DFT-HSE06 predicts that Na2BeGeS4 (I-4, tetragonal) has a strong-absorption edge at α = 10 × 10⁴ cm⁻¹ of 4.636 eV, a reflectance at 589 nm of 13.53 %, a real refractive index (589 nm) of 2.164, an extinction coefficient at 589 nm of 0.000, a real refractive index (193 nm) of 2.740 and an extinction coefficient at 193 nm of 1.357.
r2SCAN+D3(BJ) gives C9H4ClN3S2 (P2_1/c, monoclinic) a formation energy per atom of 0.05 eV atom⁻¹.
rev-vdW-DF2 predicts that SeO2 (I4_1/amd, tetragonal) (remark: doubtful) has a relative total energy (P1 phase taken as zero) of 331.3 meV atom⁻¹.
WC gives NiNb3W2 (Pmmm, orthorhombic) a mean density of states in a window of roughly ±0.2 eV centred on EF of 0.873 states/eV per atom.
DFT-PBEsol gives Cu4KS3 (P4/mmm, tetragonal) a mean density of states in a window of roughly ±0.2 eV centred on EF of 0.461 states/eV per atom.
PET-OMAD-S (machine-learned potential) gives PbPt7 (Fm-3m, cubic) an average volume per atom of 15.9 Å³/atom.
DFT-r2SCAN predicts that TlAuI4 (C2/m, monoclinic) (at 0.5 GPa) has an average volume per atom of 40.1 Å³/atom.
rev-vdW-DF2 predicts that Na2PdI6 (R-3) has a formation energy per atom of -0.90 eV atom⁻¹.
HSE06+D3 predicts that C5H5NO (P4_12_12, tetragonal) (at 4 GPa) has an a of 5.334 Å, a cell length c of 13.07 Å, a D_calc of 1.698 g/cm^3, a mean NN distance of 1.114 Å, a minimum distance from C to its nearest neighbors of 1.076 Å and a first-shell C bond distance (max.) of 1.081 Å. Measurements on C5H5NO (P41212) at ambient pressure find a = 5.663, c = 13.645 Å (295 K, diffraction).
optB88-vdW+SOC predicts that SnCo7 (Fm-3m, cubic) (at the lattice parameters of Pd7Sn) has a net magnetization of 1.44 μB per atom.
v2-sregTM gives ordered Sn0.5Ge0.125Si0.375 (Amm2, orthorhombic) a calculated band gap of 0.19 eV.
DFT-PBEsol predicts that Hf3Pt2CoAl3 (P-62m) has a compression modulus of 171 GPa.
DFT (LDA) gives Zn2TlCsP2 (P-3m1, trigonal) (remark: doubtful: the gap is so narrow that the bands may be crossed or inverted) a calculated band gap of 0.05 eV.
DFT-PBEsol gives AgBiSeTe (R-3m, rhombohedral) a formation energy per atom of -0.18 eV atom⁻¹.
DFT-PBEsol predicts that ordered Si0.5Ge2.5N4 (Pm, monoclinic) (under +5.4% shear between [001] and [010]) has a CBM effective mass of 0.28 m_e.
optB88-vdW predicts that Zn2GaAl (Pmma) has a calculated band gap of 0.00 eV.
DD-PBE0 gives C16H4Cl4N4 (P-1, triclinic) (at 0.5 GPa) a calculated direct band gap of 2.945 eV.
r2SCAN+D3(BJ) gives C5H4N2Se2 (P2_1/m, monoclinic) a formation energy per atom of 0.10 eV atom⁻¹.
DFT-r2SCAN predicts that Pd2Ni2Pt4Li (Imm2, orthorhombic) has a mean density of states in a window of roughly ±0.2 eV centred on EF of 0.706 states/eV per atom, a spin polarization near EF of -26.93 % and a maximum local spin moment of 1.077 μ_B.
PET-MAD-S 1.6+D3(BJ) (machine-learned potential) predicts that Bi2CaO6 (P-31m, trigonal) (biaxially strained by -1% in the (10-10) plane) has an average volume per atom of 14.4 Å³/atom.
DFT-PBEsol predicts that ordered Cs0.75K0.25O2 (C2, monoclinic) (at the lattice parameters of Cs3RbO8) has a mean NN distance of 1.830 Å and a K-site bond length averaged over the 10 nearest neighbours of 2.872 Å.
PET-OMat-S+D3(BJ) (machine-learned potential) gives InLaCa2S4 (Imma, orthorhombic) (Imma ordered phase, 62% dissimilar pairs) a speed of sound (shear waves, polycrystal) of 2.555 km/s and an elastic Debye temperature θD of 291.9 K.
DFT-r2SCAN gives D022 Pt3V (I4/mmm, tetragonal) (biaxially strained by +1.5% in the (100) plane) a mean density of states in a window of roughly ±0.2 eV centred on EF of 0.763 states/eV per atom, an avg. Fermi velocity vF of 4.014 10⁵ m/s, a spin polarization near EF of 42.84 %, a maximum local spin moment of 1.320 μ_B, an elastic strain energy of 6.601 meV atom⁻¹ and an average in-plane stress (tensile positive) of 4.690 GPa. When unstrained Pt3V (phase not stated) is measured, the ordered moment is 1 μB (for V, 1.7 K, atomically ordered).
LAK gives PdCo (R-3m, rhombohedral) (at 10 GPa) a net magnetization of 1.12 μB per atom. As measured, PdCo (phase not stated) at ambient pressure has a saturation moment per atom of 1.16 μB.